We ran HLE17 on Hf2TiSiC4 in P3m1 (at 2 GPa) and found that its theoretical VBM–CBM gap is 1.2 eV. When ScAl3Si2O10 in Pnn2, No. 34 is calculated with HSE06 hybrid DFT, the theoretical VBM–CBM gap is 6.8 eV. In the lab, unstrained AgGaO2 (α, delafossite, R-3m) shows a band gap of 2.38 eV. We ran HSE06 hybrid DFT on α-AgGaO2 in R-3m, No. 166 (+6.75% shear, axes [1-100] and [11-20]) and found that its theoretical VBM–CBM gap is 2.0 eV. When ScAlN2 in P4/mmm, No. 123 ((001) in-plane biaxial strain of -2.4%) is calculated with HSE06 hybrid DFT, the theoretical VBM–CBM gap is 1.7 eV. When In3GaAl2N6 in P3m1, No. 156 is calculated with DFT-LDA, the theoretical VBM–CBM gap is 0.6 eV. When SrCa2Bi2 in P-3m1, No. 164 is calculated with HSE06 hybrid DFT, the theoretical VBM–CBM gap is 1.4 eV. When Sn3S4Se2 in Cm, No. 8 is calculated with DD-r2SCANH, the theoretical VBM–CBM gap is 2.0 eV. In the lab, LiNbO3 (R3c) shows a band gap of 4.0 eV (trigonal). When rhombohedral LiNbO3 in R3c, No. 161 is calculated with revPBE0, the theoretical VBM–CBM gap is 5.9 eV. We ran B1WC on Mg3ZnO4 in P4/mmm, No. 123 and found that its theoretical VBM–CBM gap is 4.2 eV. When HfTiSi2S8 in I-4m2 (-0.75% uniaxial strain along [100]) is calculated with HSE06 hybrid DFT, the theoretical VBM–CBM gap is 1.8 eV. When Y3Ir2Zn in P4/mmm (on the lattice of Y3Ir2Au) is calculated with DFT-LDA, the theoretical VBM–CBM gap is 0.0 eV. Experimentally, YGe (Cmcm) has a band gap of 0 eV (metallic, no gap). When CrB-type YGe is calculated with HSE06 hybrid DFT, the theoretical VBM–CBM gap is 0.0 eV. When AlGa3O4F4 in P3m1 is calculated with DD-RSH-CAM, the theoretical VBM–CBM gap is 7.2 eV. We ran BLYP on Mo2Cu3Ag3 in Amm2, No. 38 (using the Mo2Ru3Ag3 cell parameters) and found that its theoretical VBM–CBM gap is 0.0 eV. We ran DD-r2SCANH on InSiS3 in P-31m, No. 162 ((0001) in-plane biaxial strain of -1%) and found that its theoretical VBM–CBM gap is 2.8 eV. Measurements on unstrained Sr3V2O8 (R-3m) find a band gap of 3.45 eV (powder, 295 K, UV-visible diffuse reflectance). When Sr3V2O8 in R-3m, No. 166 ((0001)-plane biaxial strain: -3.6%, cell clamped out of plane) is calculated with mBJ, the theoretical VBM–CBM gap is 4.5 eV.